At the r2SCAN meta-GGA level, a neutral Nb vacancy in TiSi2NbC4 (space group P3m1) (32-atom cell) shows a density of states within about 0.4 eV of the Fermi level of 0.181 states/eV per atom.

At the r²SCAN+D3(BJ) level, Cs₂PtIClBr₂ (space group Pm, monoclinic) shows a highest zone-centre vibration of the computed cell of 297.5 cm⁻¹.

At the optPBE-vdW level, the Ca-Au-Ag-Ga compound Ca₂Au₄AgGa₃ (space group P-4m2, tetragonal) shows a density of states within about 0.4 eV of the Fermi level of 0.408 states/eV per atom.

According to r2SCAN meta-GGA, a neutral vacant Al site (site 1 of 5) in Ru-Cu-Al compound Ru₂Cu₃Al₁₀ (space group P-1, triclinic) (30-atom cell) has a mean outward shift of the defect site's first shell of neighbours of -0.036 Å and a largest shift of a host atom of 0.415 Å.

At the GGA-PBEsol level, Y₄MnRe₅Ni₂Si₈ (space group I-42m, tetragonal) shows a formation energy of -0.62 eV per atom.

According to GGA-PBEsol, the (110) surface of Co-Pd-Ni compound CoPd₃Ni₃ (space group Imm2, orthorhombic) (10.6 Å film) has a mean distance to the nearest neighbour of 2.471 Å, a distance between the film's outermost nuclei of 8.663 Å and a shortest distance between two atoms of 2.344 Å.

According to SevenNet-0 (machine-learned potential), the Y-Ir-Ni-Al compound Y₃IrNi₂Al₃ (space group P-62m, hexagonal) has a bulk modulus of 94 GPa.

According to HSEsol, zirconium antimonide (Zr₅Sb₃) (space group P6₃/mcm, hexagonal) has a density of states within about 0.4 eV of the Fermi level of 0.699 states/eV per atom.

According to GGA-PBEsol, B incorporated on the Ge sublattice (4-fold site) in monoclinic CaGe₂O₅ (1 in 8) has a net spin moment of the cell of 0.999 μB and a largest spin moment on one atom of 0.287 μB.

According to AM05, Ti incorporated on the vanadium sublattice (site 1 of 2) in V-Mo-Rh compound V₄MoRh₅ (space group P4/mmm, tetragonal) (25% Ti) has a density of states within about 0.4 eV of the Fermi level of 1.052 states/eV per atom.

At the r2SCAN meta-GGA level, the (0001) surface of Sc-Rh compound Sc₃Rh₂ (space group P-3m1, trigonal) (5.5 Å film) shows a work function of 2.77 eV.

According to HSEsol, the Ti-Nb-Al compound TiNbAl₂ (space group P4/mmm, tetragonal) has a density of states within about 0.4 eV of the Fermi level of 0.441 states/eV per atom.

At the vdW-DF3-opt2 level, Zn substituting for In (site 1 of 3) in CoIn6 (space group P4/mmm) (1 in 24) shows a density of states within about 0.4 eV of the Fermi level of 0.587 states/eV per atom.

According to HSE06 hybrid DFT, the (010) surface of titanium cobalt nickel silicide (Ti₂CoNiSi₂) (space group Pmc2₁, orthorhombic) (6.9 Å film) has a density of states within about 0.2 eV of the Fermi level of 0.450 states/eV per atom.

According to GGA-PBEsol, Ag2GeS3 (space group Imm2) has a volume of 21.6 Å³ per atom. Experimentally, Ag2GeS3 (Cmc21) has a volume of 22.06 Å³/atom (diffraction).

According to r2SCAN meta-GGA, a neutral vacant In site in Zr-Ag-In compound Zr₆AgIn (space group Pm-3, cubic) (32-atom cell) has a density of states within about 0.4 eV of the Fermi level of 1.034 states/eV per atom.